Simulation summary

Compound & Symmetry & Case & measured & Theory & Remark & Result \\
\hline
AlB3N2As2 & Pmm2 & - & - & rVV10 & - & average volume per atom 14.5 Å³ per atom \\
Pb2SnTiO6 & P4mm & ε_[110] = +1.2%, uniaxial & - & PBE & - & mean transverse normal strain -0.531 % \\
LaOs3Pb2 & P6/mmm & - & - & PET-OMat-S (machine-learned potential) & without LO-TO splitting & highest optical phonon frequency at Γ 188 1/cm \\
TbYAl4 & P6/mmm & - & - & PBEsol & - & average DOS within approximately ±0.2 eV of the Fermi level 1.563 states/eV per atom; spin polarization ratio near the Fermi energy -73.10 %; max. atomic spin moment ms 5.965 μ_B \\
Au4O3S3 & C2 & +2% biaxial strain in the (001) plane & - & LDA & - & computed bandgap energy 0.17 eV \\
TaCo2Cu & P3m1 & - & - & PBEsol & - & magnetic moment 0.71 μ_B/atom \\
FeNbAs2Cl2 & P-6m2 & +2% biaxial strain in the (0001) plane, other dimensions held & - & vdW-DF-cx & - & magnetic moment 0.06 μ_B/atom \\
YNbO4 & P21 & -0.8% biaxial strain in the (100) plane & unstrained YNbO4 (C2/c): band gap 4.4 eV (transmittance) & GW (G0W0 from PBE) & - & computed bandgap energy 3.90 eV \\
HfSi5N8 & Pm & - & - & PBEsol & - & electron effective mass 0.91 mₑ \\
HfZrNbN3 & P3m1 & - & - & PBE+D3(BJ)-ATM+SOC & - & average DOS within approximately ±0.4 eV of the Fermi level 0.375 states/eV per atom \\
LuS & F-43m & - & - & PET-MAD-S 1.6 (machine-learned potential) & - & energy difference ΔE vs. the rock salt (B1) structure 560.0 meV atom⁻¹ \\
ScTaO4 & Cmc2_1 & - & - & r2SCAN & doubtful: it includes the strain energy of another functional's geometry & formation enthalpy -3.36 eV per atom \\
InAlO3 & R32 & - & - & PBEsol & - & modulus of rigidity (Hill average) 90.14 GPa; Hill-averaged Young's modulus 235.3 GPa; single-crystal elastic constant C11 355.3 GPa; single-crystal elastic constant C12 169.8 GPa; single-crystal elastic constant C13 121.3 GPa \\
ScAlN2 & R-3m & - & - & vdW-DF-cx & - & reciprocal of the direction-averaged inverse hole effective mass 0.493 mₑ \\
Ge3Sn & P-4m2 & ε_[110] = +2.4%, uniaxial & - & revPBE & - & computed bandgap energy 0.00 eV \\
Sn3SiGe4 & Cm & ε_[010] = -1.5%, uniaxial & - & PBEsol & - & average volume per atom 26.6 Å³ per atom \\
Zn2HfGeO6 & R3 & - & - & PBE & - & electron effective mass 0.30 mₑ \\
AlPO4 & I-4 & (001) plane strained biaxially by +1% & unstrained AlPO4 (phase not stated): static permittivity 3 (microwave dielectric ceramic) & r2SCAN & - & static k value 3.6 \\
AgSn2 & Fm-3m & - & - & revPBE & - & lowest optical-branch frequency at the BZ center (negative for an imaginary mode) 85.82 1/cm \\
Ti3GeO8 & P2/m & - & - & PBE & - & average distance from the Ti site to its 6 nearest neighbors 1.971 Å \\
IrRhCu6 & P-6m2 & P = 4 GPa & - & LDA & - & average DOS within approximately ±0.2 eV of the Fermi level 0.888 states/eV per atom \\
Heusler MnPd2Sb & - & - & ordered moment 4.4 μB (for Mn, magnetic and neutron diffraction study) & PBE & - & average DOS within approximately ±0.2 eV of the Fermi level 0.405 states/eV per atom; Fermi-surface average of vF 5.649 10⁵ m/s; spin polarization ratio near the Fermi energy -15.04 %; max. atomic spin moment ms 4.490 μ_B \\
La2ScMo & Pmm2 & - & - & MACE-MPA-0 (machine-learned potential) & doubtful: it relaxed to a cell whose proportions differ from the given one's by over 8% & average volume per atom 26.4 Å³ per atom \\
SnC & P6_3mc & P63mc starting geometry (form 1) & - & PET-MAD-S 1.6 (machine-learned potential) & - & average volume per atom 16.1 Å³ per atom \\
PbSiAs2 & R3m & - & - & PET-MAD-S 1.6+D3(BJ) (machine-learned potential) & doubtful: the cell is unstable against strain in DFT & single-crystal elastic constant C11 79.37 GPa; single-crystal elastic constant C12 21.32 GPa; single-crystal elastic constant C13 4.45 GPa; single-crystal elastic constant C33 30.40 GPa; single-crystal elastic constant C44 -1.14 GPa \\
TlBr & Cmcm & - & TlBr (cubic, Pm-3m): density 7.56 g/cm³ (298 K) & r2SCAN & - & mass density 6.900 g/cm3; nearest-neighbor distance averaged over all atoms 3.135 Å; a-axis lattice constant 4.399 Å; lattice parameter c 4.994 Å; average distance from the Tl site to its 7 nearest neighbors 3.426 Å \\
Zn4GeSiO8 & P3m1 & - & - & rigid-ion Morse (force field) & - & average volume per atom 10.7 Å³ per atom \\
Ti4TaW3C4 & Cm & - & - & PBEsol & - & formation enthalpy -0.48 eV per atom \\
SrPtAs & P63/mmc & -2.4% uniaxial strain along [1-100] & - & PBE & - & average volume per atom 24.1 Å³ per atom \\
LaCoO2Se & Pmm2 & - & - & LDA+U & - & average DOS within approximately ±0.2 eV of the Fermi level 0.400 states/eV per atom \\
Zr2S3Se & P3m1 & - & - & LDA & - & single-crystal elastic constant C33 55.04 GPa; single-crystal elastic constant C44 15.92 GPa \\
AlSb & F-43m & -3% uniaxial strain along [111], other dimensions held & unstrained AlSb (zincblende, F-43m): band gap 1.6 eV (0 K) & GW (G0W0 from PBE) & - & computed bandgap energy 1.44 eV \\